Gd$_{2}$Mo$_{3}$O$_{12}$(1 1 -1) surface (C2/c)
functional: DFT-r2SCAN
remark: about 0.7 eV less on a face of like energy
electron affinity χ from a semilocal functional: 5.13 eV
VBM depth below vacuum (semi-local functional): 8.76 eV

Mg2CdTeSe2 (P3m1), (01-13) surface
functional: r2SCAN+rVV10
surface formation energy: 0.54 J/m2

InNbS$_{2}$ (P-6m2)
functional: DFT-r2SCAN
shear modulus: 33 GPa
Young's modulus (Y): 82 GPa

CuGa2(SeO3)4 (P21/c)
functional: r2SCAN+U+rVV10
density ρ: 4.61 g/cm3
decomposition energy (negative if stable): -15 meV atom⁻¹

Np$_{2}$Ir$_{3}$Ge (P6$_{3}$/mmc)
functional: DFT-r2SCAN
average energy of a set of vacancies: 1.83 eV

YB6 (Pm-3m)
functional: r2SCAN+rVV10
net spin moment: 0.00 Bohr magnetons per atom

Hf$_{7}$WO$_{16}$ (P1)
functional: r2SCAN0
average volume per atom: 11.3 Å3/atom

BiCrO3 (Pnma)
functional: r2SCAN+U+rVV10
average volume per atom: 11.6 Å3/atom
measured: BiCrO3 (C2/c): volume 11.79 Å³/atom (130 K, diffraction)

Al (Fd-3m), no spin
functional: DFT-r2SCAN
density ρ: 2.68 g/cm3
cohesive energy: 3.41 eV atom⁻¹
electronic DOS g(E$_{F}$): 0.402 per eV per atom
measured: Al (Fm-3m): cohesive energy 3.36 eV per atom (sublimation energy); Al (phase not stated): density 2.7 g/cm³ (4.2 K, 99.7% purity)

Th$_{2}$Ir$_{5}$B$_{4}$(0 1 0) surface (Fmmm)
functional: RPBE
adsorption energy of atomic nitrogen at the GGA-RPBE level: -1.37 eV

HgZn3S4 (P-43m)
functional: r2SCAN+rVV10
bulk modulus K: 76 GPa

wolframite InTaO4 (P2/c)
functional: QSGW with the vertex
fundamental gap from vertex-corrected quasiparticle self-consistent GW: 6.53 eV
lowest direct QP bandgap (QSGW incl. vertex correction): 6.72 eV

CaZn$_{2}$F$_{6}$ (Pbcn), ion: Mn2+
functional: r2SCAN+U, scaled to measurement
E$_{em}$(Mn²⁺) from r²SCAN+U: 2.075 eV

CsCl-type LuRh
functional: DFT-r2SCAN
formation energy from the elements: -1.02 eV atom⁻¹

In$_{23}$Se$_{28}$ (Cm)
functional: r2SCAN+rVV10
shear modulus: 21 GPa
Young's modulus (Y): 53 GPa

MnVO$_{4}$ (Imma)
functional: DFT-r2SCAN
maximum local magnetic moment: 3.14 Bohr magnetons
saturation magnetization: 0.00 T
min(E$_{non}$-FM) − E$_{FM}$: -62 meV per magnetic atom